CF$_{2}$Sc$_{2}$ (space group R-3m, no. 166); HSE06+D3(BJ); computed min. direct gap: 2.353 eV
beryllium mercury telluride (BeHg$_{4}$Te$_{5}$) (space group I-4, no. 82), biaxially strained by +2.4% in the (001) plane; HSEsol; computed min. direct gap: 0.392 eV
Zr$_{2}$Pt$_{2}$GaBi intermetallic (space group I-42d, no. 122), biaxially strained by +2% in the (110) plane; DD-r2SCANH+SOC; computed min. direct gap: 1.019 eV
Ag$_{3}$PSe$_{4}$ (space group Pmn2$_{1}$, no. 31), biaxially strained by +0.8% in the (100) plane; HSE06 (remark: doubtful: this method may have relaxed the cell to another structure than the given one); computed min. direct gap: 1.311 eV; elastic strain energy: 0.736 meV/atom; average in-plane stress (tensile positive): 0.522 GPa
strontium zinc oxide (Sr$_{3}$ZnO$_{4}$) (space group Amm2, no. 38), at the lattice parameters of Ba$_{3}$ZnO$_{4}$; LDA; computed min. direct gap: 1.533 eV
BrFO$_{2}$ (space group Cc, no. 9); DD-RSH-CAM; computed min. direct gap: 7.096 eV
Sn2SSe (space group R3m); HSE06; computed min. direct gap: 1.194 eV
aluminum gallium nitride (AlGaN$_{2}$) (space group P-3m1, no. 164); LDA (VWN); computed min. direct gap: 2.000 eV
C$_{5}$H$_{5}$NSe$_{3}$ (space group P-1, no. 2), at the lattice parameters of C$_{5}$H$_{5}$NTe$_{3}$; HSE06+D3(BJ); computed min. direct gap: 1.830 eV
trigonal elemental selenium (space group P3$_{1}$21, no. 152), under +4.5% shear between [11-20] and [0001]; PBEsol (remark: doubtful: the result may owe much to the strain of another method's geometry); computed min. direct gap: 1.385 eV; vs experimental value: unstrained Se (P3221): smallest direct gap = 1.95 eV (at an unstated temperature)
lutetium copper oxide (Lu$_{3}$CuO$_{6}$) (space group P-1, no. 2), under uniaxial strain of +3% in the [010] direction; HSE06; computed min. direct gap: 2.101 eV
Cd3Zn2Se4Te (space group R3m); HSE06; computed min. direct gap: 0.743 eV; directionally averaged hole effective mass (harmonic mean): 0.324 m₀
VOBr3 (space group Aem2); DD-RSH-CAM; computed min. direct gap: 4.498 eV
C$_{6}$H$_{11}$NO$_{5}$ (space group P1, no. 1), under uniaxial strain of +1.5% in the [010] direction; r2SCAN+D3(BJ); computed min. direct gap: 5.486 eV
cesium mercury gallium fluoride (CsHgGaF$_{6}$) (space group P312, no. 149), under +4.5% shear between [11-20] and [1-100]; MGGAC; computed min. direct gap: 4.312 eV
HgMgSe$_{6}$Te$_{4}$Zn$_{8}$ (space group C2, no. 5); HSE06; computed min. direct gap: 1.703 eV